[hybrid DFT (HSE06)] Cu2TiSe2Te in Imm2, no. 44, -3% equibiaxial strain in (001): atomic volume = 23.2 Å3/atom
[DFT (PBEsol)] B20 MnSi in P213, +0.5% biaxial strain in the (110) plane: magnetization M = 0.46 μB per atom; vs experiment: unstrained MnSi (B20, P213): saturation moment per atom = 0.2 μB (spontaneous moment per Mn; helimagnetic in zero field)
[DFT (LDA)] ZrNbF6 in Fm-3m, on the lattice of TiNbF6 (remark: doubtful: a missing or small moment may come from starting with too little spin, or none): D(E) averaged from about 0.2 eV below to about 0.2 eV above E_F = 0.894 states/eV per atom
[PET-OMAD-S (machine-learned potential)] ReSTe in F-43m, no. 216, [110] axis strained uniaxially by +1.5%: atomic volume = 21.2 Å3/atom; vs experiment: unstrained ReSTe (F-43m): volume = 21.19 Å³/atom (diffraction)
[rev-vdW-DF2] Pt3PdSe8 in R-3m, no. 166, under +1.8% shear between [11-20] and [0001]: D(E) averaged from about 0.4 eV below to about 0.4 eV above E_F = 0.213 states/eV per atom, E_strained − E_unstrained = 0.111 meV atom⁻¹, tangential stress = 0.085 GPa
[OFR2] BaFeCoP2O8 in R3, no. 146: magnetization M = 0.54 μB per atom
[DFT (r2SCAN)] NaRuFeP2 in C2, no. 5: D(E) averaged from about 0.4 eV below to about 0.4 eV above E_F = 0.499 states/eV per atom, relative energy E_rel (reference: I-4m2 ordering) = -14.91 meV atom⁻¹
[HSEsol] ScMnCl5 in C2/c, no. 15, spin-parallel state: magnetization M = 0.71 μB per atom
[hybrid DFT (HSE06)] Y2ScNbO7 in Cmcm, no. 63: computed minimum direct energy gap = 4.396 eV
[DFT (r2SCAN)] Al3B4P5As2 in Imm2, no. 44, +1.5% equibiaxial strain in (010): cell parameter a = 3.543 angstrom, unit cell dimension b = 3.479 angstrom, length of lattice vector c = 36.61 angstrom, calculated density = 3.156 g/cm³, mean nearest-neighbour distance = 2.165 angstrom, smallest first-neighbour distance of aluminum = 2.307 angstrom
[HSE06+D3] C14H4Br10 in P-1, no. 2: effective mass of electrons = 0.66 m_0
[SCAN] KMoOsO6 in P312, no. 149: maximum local spin moment = 2.018 Bohr magnetons
[DFT (r2SCAN)] Rh3CoCu6Al2 in Cm: E_form = -0.26 eV per atom
[hybrid DFT (HSE06)] Ag2Co8Ni in C2/m, no. 12 (remark: doubtful: it includes the strain energy of another functional's geometry): E_form = 0.06 eV per atom
[PET-OMAD-S (machine-learned potential)] Rh2Al2Sn in P-3m1, no. 164 (remark: without LO-TO splitting): highest optical phonon frequency at Γ = 332 1/cm
[DFT (r2SCAN)] CaZn2O3 in Immm, no. 71: atomic volume = 11.5 Å3/atom